Experiment gives FeTe (P4/nmm) a = 3.82, c = 6.28 Å (tetragonal PbO-type, 300 K, powder XRD) and a density of 6.8 g/cm³ (tetragonal, 298 K). We ran PBE+D3(BJ) on PbO-type ferrous telluride and found that its lattice constant a is 3.603 Å, its lattice constant c is 6.280 Å, its density is 7.474 g/cm³, its mean distance to the nearest neighbour is 2.558 Å and its mean spacing of the layers is 6.280 Å. When ordered LuAl0.5Ga0.5B4 (Amm2, orthorhombic) is calculated with r2SCAN meta-GGA, the lattice constant a is 3.557 Å, the lattice constant b is 9.244 Å and the lattice constant c is 7.257 Å. When MoGaSi (P3212, trigonal) is calculated with DFT (PBE), the lattice constant a is 4.782 Å, the lattice constant c is 6.602 Å, the density is 7.381 g/cm³, the mean distance to the nearest neighbour is 2.592 Å and the shortest distance between two atoms is 2.588 Å. When ordered MgSn0.5Si0.5N2 (Ama2, orthorhombic) is calculated with DFT (PBEsol), the lattice constant a is 6.664 Å, the lattice constant b is 6.683 Å and the lattice constant c is 8.788 Å. As measured, InP (F-43m) has a density of 4.81 g/cm³. As measured, InP (P63mc) has a = 4.142, c = 6.801 Å (nanostructure, X-ray diffraction). When WZ indium monophosphide is calculated with r2SCAN meta-GGA, the lattice constant a is 4.168 Å, the lattice constant c is 6.842 Å, the density is 4.704 g/cm³, the mean distance to the nearest neighbour is 2.555 Å and the shortest distance between two atoms is 2.555 Å. When Cs4HFI2 (Cmmm, orthorhombic) is calculated with DFT (PBE), the lattice constant a is 12.46 Å, the lattice constant b is 13.01 Å and the lattice constant c is 4.315 Å. When bismuth replacing germanium (Bi_Ge) (6-fold site) in Ge2SiN4 (Imma, orthorhombic) (substituted fraction x = 1/8) is calculated with DFT (PBEsol), the lattice constant a is 5.772 Å, the lattice constant b is 5.844 Å, the lattice constant c is 8.203 Å, the mean distance from the doped site to its 6 nearest neighbours is 2.208 Å and the change in volume per atom is 5.507 %. We ran DFT (PBE) on zinc metagermanate (ZnGeO3) (Ibam, orthorhombic) and found that its lattice constant a is 9.888 Å, its lattice constant b is 10.07 Å, its lattice constant c is 5.768 Å, its density is 4.300 g/cm³, its mean distance to the nearest neighbour is 1.809 Å and its mean distance from Ge to its 4 nearest neighbours is 1.768 Å.